formula  space group  case  theory  remark  cell volume per atom [A^3/atom]  lab value
Zr3NiLiCuAl3  P-62c  at 3 GPa  r²SCAN  -  16.2  -
ZrPt6Ag  P4/mmm  -2.4% biaxial strain in the (001) plane  PET-OMat-S (machine-learned potential)  -  16.0  -
1T-Nb2CS2  P-3m1  at 1.5 GPa  LDA  -  15.0  Nb2CS2 (P-3m1) at ambient pressure: volume 15.82 Å³/atom (diffraction)
Cu2CdSnTe4  I-42m  -  r²SCAN  -  30.2  -
C31H16Br2N9  P-1  at 3 GPa  rVV10  doubtful: the cell isn't fully relaxed  10.3  C31H16Br2N9 (P-1) at ambient pressure: volume 12.22 Å³/atom (293 K, diffraction)
rubidium titanium hydride Rb2TiH5  P4/mmm  -  r²SCAN  -  19.6  -
C4H8N10O8  P-1  -  rVV10  -  9.7  volume 9.79 Å³/atom (296 K, diffraction)
ordered Ti2AlSn2.5Ge0.5  Cm  -  PBEsol  -  18.6  -